DFT results

Ti$_{3}$RePd$_{2}$ (P4/mmm) by DFT-r2SCAN (remark: without LO-TO splitting) -> highest optical phonon frequency at Γ 306 cm-1
LuInS$_{2}$ (R3m) by PET-OMAD-S (machine-learned potential) -> elastic tensor component C$_{44}$ 24.87 GPa, polycrystalline Poisson's ratio ν (Hill average) 0.289, v$_{L}$ (polycrystal) 3.547 km/s, aggregate shear-wave velocity V$_{S}$ 1.933 km/s, Θ$_{D}$ (elastic) 225.3 K
Ba3NiO4 (R-3c), -2.4% uniaxial strain along [11-20] by MACE-MPA-0+D3(BJ) (machine-learned potential) (remark: without LO-TO splitting) -> highest optical phonon frequency at Γ 491 cm-1
CaNb$_{2}$Pt$_{2}$ (I4/mmm) by DFT-PBEsol -> near-Fermi-level density of states (DOS, window half-width ≈ 0.2 eV) 1.021 states/eV per atom, Hill shear modulus 12.55 GPa, Young's modulus (Voigt–Reuss–Hill average) 36.47 GPa, elastic tensor component C$_{11}$ 137.0 GPa, elastic tensor component C$_{12}$ 108.4 GPa, elastic tensor component C$_{13}$ 137.8 GPa
Ti$_{4}$WCu$_{3}$ (P4/mmm) by DFT-PBEsol -> calculated electronic band gap 0.00 eV
Sc$_{4}$In$_{2}$O (I4/mmm) by AM05 -> near-Fermi-level density of states (DOS, window half-width ≈ 0.2 eV) 0.579 states/eV per atom
Sn$_{2}$PbSi (P$\bar{6}$m2), uniaxially strained by -3% along [0001] by mBEEF (remark: doubtful) -> near-Fermi-level density of states (DOS, window half-width ≈ 0.2 eV) 0.137 states/eV per atom
CuZrGe (I4/mmm) by PBEsol+SOC (remark: doubtful: it includes the strain energy of another functional's geometry) -> ΔH$_{f}$ -0.66 eV/atom
CdHgZn2S4 (Cm), at 2 GPa by DFT (LDA) -> calculated smallest valence-to-conduction band gap at the same k-point 0.893 eV
Sb$_{2}$GeTe$_{4}$ (C2/m) by DFT-HSE06 -> calculated electronic band gap 0.00 eV
CaRh2TlGe (I4mm), at 5 GPa by OFR2 -> near-Fermi-level density of states (DOS, window half-width ≈ 0.2 eV) 0.393 states/eV per atom
gamma′-GaSe, under an applied pressure of 2 GPa by HSE06+D3 -> calculated smallest valence-to-conduction band gap at the same k-point 1.726 eV; vs measured: GaSe (ε, P-6m2) at ambient pressure: smallest direct gap = 2.13 eV (single crystal, 4.2 K, magneto-optical absorption)
RuWO4 (I41md) by DFT-r2SCAN (remark: doubtful: the cell and its end members may not have kept one structure) -> mixing energy relative to RuO$_{2}$ and WO$_{2}$ in the P42/mnm structure -175.2 meV/atom
SrPd$_{2}$In (R$\bar{3}$m) by BEEF-vdW -> mean atomic volume 24.9 Å3/atom
TiMo$_{3}$C$_{2}$N$_{2}$ (P$\bar{3}$m1) by MACE-MPA-0 (machine-learned potential) (remark: without LO-TO splitting) -> highest optical phonon frequency at Γ 551 cm-1
ordered Rb$_{0.5}$Li$_{0.5}$HCl$_{2}$ (I422) by HSE06+BSE -> RI at 589 nm (incl. excitons) 1.843
Nowotny–Juza LiZnP by PET-OMat-S+D3(BJ) (machine-learned potential) -> mean atomic volume 15.0 Å3/atom; vs measured: volume = 16.08 Å³/atom (diffraction)
NiCuTe (F$\bar{4}$3m) by TM -> near-Fermi-level density of states (DOS, window half-width ≈ 0.2 eV) 0.493 states/eV per atom, mean carrier speed at the Fermi energy 6.283 10⁵ m/s
ordered Sr$_{0.5}$Ca$_{0.5}$TiO$_{3}$ (Imm2) by DFT-PBEsol -> mean atomic volume 11.4 Å3/atom
Rb2CN2 (C2/m) by DFT-PBEsol -> lowest zone-centre optic mode frequency (negative when imaginary) 55.44 cm-1, orientationally averaged electronic relative permittivity ε$_{r}$,∞ 2.890, directionally averaged long-wavelength refractive index 1.700
Cu3Au-type MnNi$_{3}$, uniaxially strained by -2% along [001] by DFT-r2SCAN -> mass density 8.633 g cm⁻³, average nearest-neighbour interatomic distance 2.493 angstrom, minimum first-shell distance around Ni 2.493 angstrom, longest Ni–X distance (X = first-shell neighbor) 2.528 angstrom, average transverse strain 0.756 %
Cs$_{2}$SrMg$_{2}$S$_{4}$ (C2/m), biaxial ε$_{∥}$ = -0.8%, (001) plane by DFT-HSE06 -> mean atomic volume 29.6 Å3/atom
RbPbIrH$_{6}$ (F$\bar{4}$3m) by DFT-HSE06 -> mean atomic volume 13.6 Å3/atom
MoCuAl (I4mm) by DFT-r2SCAN -> mass density 7.449 g cm⁻³, average nearest-neighbour interatomic distance 2.619 angstrom, length of lattice vector a 2.679 angstrom, lattice parameter c 11.59 angstrom, ⟨d$_{NN}$⟩ (Mo site, 12-fold coordination) 2.736 angstrom